DFT results

ordered GaP0.2Sb0.8 [R3m, rhombohedral] was studied in PET-OMat-S (machine-learned potential), where its second-order elastic constant C44 equals 26.44 GPa, its Poisson's ratio ν_H in the Hill approximation equals 0.244, its Vickers hardness H_V from an empirical formula equals 4.452 GPa, its longitudinal acoustic velocity (polycrystalline average) equals 4.128 km s⁻¹, its transverse sound velocity v_t of the polycrystalline aggregate equals 2.401 km s⁻¹ and its θ_D from the mean sound velocity equals 260.8 K. Within DFT (PBE), magnesium germanium nitride (MgGeN2) [R3m, rhombohedral] is found to have a second-order elastic constant C44 of 53.16 GPa. Within SevenNet-l3i5 (machine-learned potential), WGeV [I4mm] is found to have a second-order elastic constant C44 of 59.38 GPa, a Poisson's ratio ν_H in the Hill approximation of 0.384, a longitudinal acoustic velocity (polycrystalline average) of 4.446 km s⁻¹, a transverse sound velocity v_t of the polycrystalline aggregate of 1.927 km s⁻¹ and a θ_D from the mean sound velocity of 264.9 K. Ti2HfCN2 [P3m1, trigonal] was studied in PET-OMAD-S (machine-learned potential), where its second-order elastic constant C44 equals 191.0 GPa, its Poisson's ratio ν_H in the Hill approximation equals 0.226, its longitudinal acoustic velocity (polycrystalline average) equals 7.466 km s⁻¹, its transverse sound velocity v_t of the polycrystalline aggregate equals 4.442 km s⁻¹ and its θ_D from the mean sound velocity equals 674.1 K. purple plague (AuAl2) [Fm-3m, cubic] was studied in r2SCAN+D4, where its second-order elastic constant C44 equals 58.28 GPa, its Poisson's ratio ν_H in the Hill approximation equals 0.334, its longitudinal acoustic velocity (polycrystalline average) equals 4.867 km s⁻¹, its transverse sound velocity v_t of the polycrystalline aggregate equals 2.433 km s⁻¹ and its θ_D from the mean sound velocity equals 310.7 K. As measured, it has a Debye temperature of 297 K (CaF2 type, calorimetric, from 1.4-4.2 K heat capacity, low-temperature calorimetry). Within GFN1-xTB (tight binding), Al3PAs2 [P3m1, trigonal] is found to have a second-order elastic constant C44 of 26.98 GPa. B2 RuAl (lattice fixed to that of TiRu) was studied in optB88-vdW, where its second-order elastic constant C44 equals 89.39 GPa, its Poisson's ratio ν_H in the Hill approximation equals 0.264, its longitudinal acoustic velocity (polycrystalline average) equals 5.852 km s⁻¹, its transverse sound velocity v_t of the polycrystalline aggregate equals 3.314 km s⁻¹ and its θ_D from the mean sound velocity equals 449.3 K. Measurements on unstrained RuAl (Pm-3m) find a Poisson's ratio of 0.28 (polycrystal, experimental column of Table 8). MoMn [Pm-3m, cubic] was studied in DFT-LDA, where its second-order elastic constant C44 equals 89.25 GPa, its Poisson's ratio ν_H in the Hill approximation equals 0.395, its longitudinal acoustic velocity (polycrystalline average) equals 6.304 km s⁻¹, its transverse sound velocity v_t of the polycrystalline aggregate equals 2.629 km s⁻¹ and its θ_D from the mean sound velocity equals 380.4 K. ordered Sc0.4In0.4Al0.2N [R3m, rhombohedral] was studied in MACE-MPA-0 (machine-learned potential), where its second-order elastic constant C44 equals 98.86 GPa, its Poisson's ratio ν_H in the Hill approximation equals 0.254, its longitudinal acoustic velocity (polycrystalline average) equals 7.455 km s⁻¹, its transverse sound velocity v_t of the polycrystalline aggregate equals 4.282 km s⁻¹ and its θ_D from the mean sound velocity equals 626.9 K. Within MACE-MPA-0+D3(BJ) (machine-learned potential), ScGaO3 [P3m1, trigonal] is found to have a second-order elastic constant C44 of 38.69 GPa and a Poisson's ratio ν_H in the Hill approximation of 0.248. Within DFT (PBEsol), ZnAu3 [Pm-3m, cubic] is found to have a second-order elastic constant C44 of 31.04 GPa, a Poisson's ratio ν_H in the Hill approximation of 0.434, a longitudinal acoustic velocity (polycrystalline average) of 3.353 km s⁻¹, a transverse sound velocity v_t of the polycrystalline aggregate of 1.147 km s⁻¹ and a θ_D from the mean sound velocity of 153.2 K. Within MACE-MPA-0 (machine-learned potential), TaTiBa2O6 [P4/mmm, tetragonal] is found to have a second-order elastic constant C44 of 88.73 GPa, a Poisson's ratio ν_H in the Hill approximation of 0.251, a longitudinal acoustic velocity (polycrystalline average) of 6.018 km s⁻¹, a transverse sound velocity v_t of the polycrystalline aggregate of 3.468 km s⁻¹ and a θ_D from the mean sound velocity of 477.8 K. Hf3Si3N8 [P-6, hexagonal] was studied in MACE-MPA-0 (machine-learned potential), where its second-order elastic constant C44 equals 23.83 GPa and its Poisson's ratio ν_H in the Hill approximation equals 0.436. Cd2MnS2Se [P3m1] was studied in SevenNet-l3i5 (machine-learned potential) (remark: not the ground state), where its second-order elastic constant C44 equals 10.37 GPa. Within DFT (PBEsol), copper (Cu) is found to have a second-order elastic constant C44 of 92.09 GPa, a Poisson's ratio ν_H in the Hill approximation of 0.341, a longitudinal acoustic velocity (polycrystalline average) of 5.121 km s⁻¹, a transverse sound velocity v_t of the polycrystalline aggregate of 2.514 km s⁻¹ and a θ_D from the mean sound velocity of 374.1 K. Experiment gives it a C44 of 75.4 GPa (at room temperature, by averaging published measurements, on single crystals), a Poisson's ratio of 0.35 (fcc), a longitudinal speed of sound of 5 km/s (298 K), a transverse speed of sound of 2270 m/s (298 K, rolled) and a Debye temperature of 345 K (0 K, from elastic constants). ordered Mg0.5Zn0.5S [P4/mmm, tetragonal] was studied in DFT (PBE), where its second-order elastic constant C44 equals 51.96 GPa, its Poisson's ratio ν_H in the Hill approximation equals 0.248, its longitudinal acoustic velocity (polycrystalline average) equals 6.232 km s⁻¹, its transverse sound velocity v_t of the polycrystalline aggregate equals 3.608 km s⁻¹ and its θ_D from the mean sound velocity equals 461.3 K.